First-principles data

Crystal & Symmetry & System & Functional & Remark & Result & measured \\
\hline
NbSe3 & P21/m & - & optB88-vdW & - & compression modulus 43 GPa & - \\
hcp Ru & - & - & r2SCAN meta-GGA & - & unit-cell parameter a 2.704 Å; c lattice constant 4.261 Å & a = 2.7, c = 4.27 Å (hcp, 293 K) \\
C15 CaAl$_{2}$ & Fd$\bar{3}$m & - & r²SCAN+D3 & - & polycrystalline shear modulus G 48.0 GPa; tensile modulus (isotropic) 115 GPa; orientation-averaged Poisson's ratio 0.197; second-order elastic constant C$_{11}$ 129 GPa; second-order elastic constant C$_{12}$ 30.5 GPa; second-order elastic constant C$_{13}$ 30.5 GPa & Young's modulus 85.5 GPa (nanoindentation), C11 97 GPa \\
Yb & Fm-3m & - & r²SCAN+rVV10 & - & cell volume per atom 34.0 Å³ per atom & Yb (P63/mmc): volume 41.63 Å³/atom (diffraction) \\
ErVO$_{4}$ & I4$_{1}$/amd & - & r2SCAN meta-GGA & - & polycrystalline shear modulus G 57.5 GPa; tensile modulus (isotropic) 153 GPa; orientation-averaged Poisson's ratio 0.330; second-order elastic constant C$_{11}$ 274 GPa; second-order elastic constant C$_{12}$ 54.9 GPa; second-order elastic constant C$_{13}$ 93.5 GPa & C11 256.6 GPa (Brillouin scattering), C12 53 GPa (Brillouin scattering), C13 79 GPa (Brillouin scattering) \\
paraelectric SbSI & Pnma & on the r2SCAN+rVV10 structure & HSE06 hybrid DFT & on the structure from r²SCAN+rVV10 & electronic part of the relative permittivity (ε$_{el}$) 8.69 & SbSI (phase not stated): electronic permittivity 10 (along c, 295 K) \\
Ca$_{2}$ZnSi$_{2}$O$_{7}$ & P$\bar{4}$2$_{1}$m & - & revPBE & - & cell volume per atom 13.5 Å³ per atom & volume 12.80 Å³/atom (diffraction) \\
o-LiBH$_{4}$ & - & - & r²SCAN+D4 & - & calculated minimum direct band gap 7.58 eV & - \\